Calculations on EuCa (P4/mmm) with SevenNet-0 (machine-learned potential) (remark: not the ground state) yield a V/N of 43.1 Å³/atom.
Calculations on monoclinic SiSI₂ (C2/m, no. 12) (-1.5% [010] uniaxial strain) with rVV10 yield a V/N of 32.4 Å³/atom.
With r²SCAN, we obtain for rhombohedral ordered Si₀.₅Ge₀.₄Sn₀.₁ (R3m, no. 160) a V/N of 22.4 Å³/atom.
With SCAN, we obtain for tetragonal ordered Sr₀.₅Ca₀.₅ZrO₃ (P4/mmm, no. 123) an effective mass of electrons of 0.52 m_e.
With r²SCAN, we obtain for orthorhombic ZnPbZr₂S₆ (Pmm2, no. 25) a V/N of 27.3 Å³/atom.
Calculations on tetragonal ordered Hf₀.₄Zr₀.₄Ti₀.₂N (I4mm, no. 107) ([001]–[110] shear strain: +1.2%) with PBE yield an electronic density of states near the Fermi level (within about 0.2 eV) of 0.351 states/eV per atom.
Calculations on orthorhombic Mn₂AlP₂ (Cmmm, no. 65) with PBEsol yield a computed bandgap energy of 0.00 eV.
Calculations on CrFeRh2 (I4/mmm) with PBEsol (remark: doubtful) yield an electronic density of states near the Fermi level (within about 0.4 eV) of 1.038 states/eV per atom, a spin polarization around the Fermi energy of -25.31 %, a largest atomic spin magnetic moment of 2.445 μ_B and a ΔE vs. Pmmm order of 8.452 meV per atom.
With PBE, we obtain for orthorhombic PbGeS₄ (Cmmm, no. 65) a V/N of 23.9 Å³/atom.
With PBEsol, we obtain for cubic hafnium nitride (F4̄3m, no. 216) ((001)-plane biaxial strain: -1.2%) an electronic density of states near the Fermi level (within about 0.2 eV) of 0.316 states/eV per atom, an average electron speed at the Fermi level of 7.491 10⁵ m/s, a strain-induced change in total energy of 4.232 meV per atom and a mean biaxial stress (tension positive) of -3.747 GPa.
With PBE, we obtain for AuNiPdSn (P3m1) (-2% biaxial strain in the (11-20) plane) a strain-induced change in total energy of 4.801 meV per atom and a mean biaxial stress (tension positive) of -2.064 GPa.
Calculations on orthorhombic HfTa₃Si₈ (Amm2, no. 38) with r²SCAN yield a V/N of 15.2 Å³/atom.
With PET-OMAD-S (machine-learned potential), we obtain for rhombohedral Hf₃NbN₄ (R3̄m, no. 166) a bulk modulus B of 253 GPa.
Calculations on monoclinic CuInW₂O₈ (C2/c, no. 15) ((100)-plane biaxial strain: -2.4%) with PBEsol yield a unit-cell edge length a of 9.789 angstrom, a cell length b of 11.36 angstrom, a cell length c of 4.860 angstrom, a volumetric mass density of 8.291 g cm⁻³, a mean NN distance of 1.893 angstrom and a minimum first-shell distance around In of 2.113 angstrom. When CuInW2O8 (C2/c) is measured, a = 9.658, b = 11.65, c = 4.986 Å (X-ray diffraction, on the paper's own axes).
Calculations on trigonal TiMoN₂ (P3̄m1, no. 164) with r²SCAN yield an average electron speed at the Fermi level of 3.822 10⁵ m/s.
Calculations on CoPtCu2 (P4mm) with EAM (force field) yield a shear modulus (VRH average) of 50.77 GPa, a Hill Young's modulus E_H of 136.8 GPa, a c11 of 223.7 GPa, a c12 of 91.90 GPa, a c13 of 134.1 GPa and a c33 of 178.8 GPa.